Calculated properties

crystal & space group & case & expt. & theory & result \\
\hline
W-Fe compound W$_3$Fe & R$\bar{3}$m & - & - & PBEsol & near-Fermi-level density of states (DOS, window half-width ≈ 0.4 eV) 0.682 states/eV per atom; modulus of rigidity (Hill average) 119.3 GPa; VRH Young's modulus 314.2 GPa; elastic constant C$_{11}$ 461.5 GPa; elastic constant C$_{12}$ 212.7 GPa; elastic constant C$_{13}$ 186.7 GPa \\
lanthanum hafnium germanide (LaHfGe) & Fmmm & - & - & HSE06 & near-Fermi-level density of states (DOS, window half-width ≈ 0.4 eV) 0.954 states/eV per atom \\
Sc$_6$Bi$_2$SbS$_3$ & C2/m & +1.6% uniaxial strain along [010] & - & rMS-RPBEl & near-Fermi-level density of states (DOS, window half-width ≈ 0.4 eV) 0.480 states/eV per atom; energy relative to the unstrained structure 1.827 meV atom⁻¹; uniaxial normal stress (compression negative) 1.628 GPa \\
titanium telluride (TiTe$_2$) & Pbcn & - & - & HSE06 & near-Fermi-level density of states (DOS, window half-width ≈ 0.4 eV) 0.435 states/eV per atom \\
Ru-Zr compound RuZr & R$\bar{3}$m & - & - & WC & near-Fermi-level density of states (DOS, window half-width ≈ 0.4 eV) 0.385 states/eV per atom \\
LaLuScCu3 & I4/mmm & - & - & r2SCAN & near-Fermi-level density of states (DOS, window half-width ≈ 0.4 eV) 0.740 states/eV per atom \\
vanadium tungsten nitride (VWN$_2$) & P$\bar{6}$2m & - & - & HSE06 & near-Fermi-level density of states (DOS, window half-width ≈ 0.4 eV) 0.387 states/eV per atom \\
tantalum tungsten nitride (TaW$_2$N$_3$) & P6$_3$mc & - & - & vdW-DF-cx & near-Fermi-level density of states (DOS, window half-width ≈ 0.4 eV) 0.682 states/eV per atom \\
Y3Au3Ag3Al2Ga & Imm2 & +3.6% uniaxial strain along [001], other dimensions held & - & PBEsol & near-Fermi-level density of states (DOS, window half-width ≈ 0.4 eV) 0.387 states/eV per atom; energy relative to the unstrained structure 8.826 meV atom⁻¹; uniaxial normal stress (compression negative) 3.914 GPa \\
Ti-Co-Ir-Al compound Ti$_3$CoIr$_2$Al$_6$ & Cmmm & - & - & OFR2 & near-Fermi-level density of states (DOS, window half-width ≈ 0.4 eV) 0.645 states/eV per atom \\
CGe$_2$Pb$_4$Si & I$\bar{4}$2m & - & - & TPSS & near-Fermi-level density of states (DOS, window half-width ≈ 0.4 eV) 0.188 states/eV per atom \\
Zr$_3$CuAu$_2$Ga$_3$Sn$_3$ & P$\bar{1}$ & -3% biaxial strain in the (010) plane, other dimensions held & - & r2SCAN+SOC & near-Fermi-level density of states (DOS, window half-width ≈ 0.4 eV) 0.360 states/eV per atom \\
hafnium tantalum carbide (HfTa$_5$C$_6$) & P$\bar{3}$m1 & - & - & HSE06 & near-Fermi-level density of states (DOS, window half-width ≈ 0.4 eV) 0.241 states/eV per atom \\
niobium tungsten titanium oxide (NbWTiO$_9$) & P3m1 & on the lattice of NbWIrO9 & - & r2SCAN-L & near-Fermi-level density of states (DOS, window half-width ≈ 0.4 eV) 0.548 states/eV per atom; spin polarisation in the vicinity of the Fermi level -10.06 %; largest local spin magnetic moment μ$_{spin}$ 0.421 Bohr magnetons \\
Ir-Pt compound Ir$_4$Pt & I4/m & - & - & AM05 & near-Fermi-level density of states (DOS, window half-width ≈ 0.4 eV) 1.045 states/eV per atom \\
Sc-Al compound ScAl$_3$ & R$\bar{3}$m & - & ScAl3 (L1_2, Pm-3m): Young's modulus = 166 GPa (298 K); ScAl3 (Pm-3m): shear modulus = 68 GPa & r2SCAN & near-Fermi-level density of states (DOS, window half-width ≈ 0.4 eV) 0.313 states/eV per atom; modulus of rigidity (Hill average) 81.07 GPa; VRH Young's modulus 189.2 GPa; elastic constant C$_{11}$ 205.5 GPa; elastic constant C$_{12}$ 42.19 GPa; elastic constant C$_{13}$ 38.78 GPa \\
Hf$_4$S$_5$Te$_3$ & Pm & +1.6% uniaxial strain along [100] & - & rVV10 & near-Fermi-level density of states (DOS, window half-width ≈ 0.4 eV) 0.174 states/eV per atom; energy relative to the unstrained structure 1.965 meV atom⁻¹; uniaxial normal stress (compression negative) 1.492 GPa \\
Mo-Au compound Mo$_2$Au & Fmmm & - & - & PBEsol & near-Fermi-level density of states (DOS, window half-width ≈ 0.4 eV) 0.745 states/eV per atom; maximum zone-centre phonon frequency ω$_{max}$ of the modelled cell 236.1 cm⁻¹ \\
Li-Ca-Mg-Au compound Li$_2$CaMg$_3$Au$_6$ & Cmmm & - & - & OFR2 & near-Fermi-level density of states (DOS, window half-width ≈ 0.4 eV) 0.313 states/eV per atom; excess enthalpy over a mechanical mixture of P4/mmm CaMgAu$_2$ and P4/mmm LiMgAu$_2$ 37.70 meV atom⁻¹ \\
AuLi & Pmma & - & - & r2SCAN & near-Fermi-level density of states (DOS, window half-width ≈ 0.4 eV) 0.229 states/eV per atom; maximum zone-centre phonon frequency ω$_{max}$ of the modelled cell 343.1 cm⁻¹ \\
Sn3C3Pb2 & R3m & - & - & SCAN+rVV10 & near-Fermi-level density of states (DOS, window half-width ≈ 0.4 eV) 0.263 states/eV per atom \\
La$_3$YLu$_2$Se$_3$S$_3$ & Cm & - & - & PBEsol & near-Fermi-level density of states (DOS, window half-width ≈ 0.4 eV) 0.456 states/eV per atom \\
yttrium tin antimonide (YSnSb$_2$) & P4/mmm & - & - & vdW-DF2 & near-Fermi-level density of states (DOS, window half-width ≈ 0.4 eV) 0.622 states/eV per atom \\
niobium germanide (Nb$_5$Ge) & P2/m & - & - & HSE06 & near-Fermi-level density of states (DOS, window half-width ≈ 0.4 eV) 0.617 states/eV per atom \\